compound  space group  case  experiment  method  average volume per atom [Å³/atom]
Sn5Ge4Si  Imm2  -  -  BLYP  31.8
TaWS3Te  P3m1  -  -  HSE06+D3(BJ)  18.9
TaIrSi  F-43m  under uniaxial strain of -1.5% in the [111] direction  unstrained TaIrSi (Pnma): volume = 14.64 Å³/atom (diffraction)  PET-MAD-S 1.6 (machine-learned potential)  17.3
Li2CdSnS4  I-42m  ε_biax = -1.5% in the (001) plane  unstrained Li2CdSnS4 (Pmn21): volume = 22.48 Å³/atom (296 K, diffraction)  PBEsol  22.0
HfZrSnC  P63mc  -  -  r2SCAN  17.7
BaMgSeS  Pmm2  -  -  PBEsol  26.4
AuO  P42/mmc  -  -  LDA  14.4
MoCl6  R-3  at 8 GPa  -  r2SCAN+rVV10  19.6
cubic mercury(II) telluride  F-43m  -  volume = 33.85 Å³/atom (diffraction)  PBEsol  34.5
B11 TiAu  -  -  TiAu (Pm-3m): volume = 17.23 Å³/atom (diffraction)  r2SCAN  16.8
FeNi2Te4  C2/m  at p = 2.5 GPa  -  PET-OMat-S (machine-learned potential)  19.5
Te2As2Se  R-3m  -  -  HSE06+D3  26.0
LuNbO4 (lutetium orthoniobate)  P2/c  -  -  PET-OMAD-S (machine-learned potential)  12.1
MgB2C2  Pnnm  -  -  r2SCAN  9.2
Nb3CrMo4  P4/mmm  -  -  PBEsol  15.6
Ge2Si3  R-3m  -  -  GFN1-xTB (tight binding)  22.9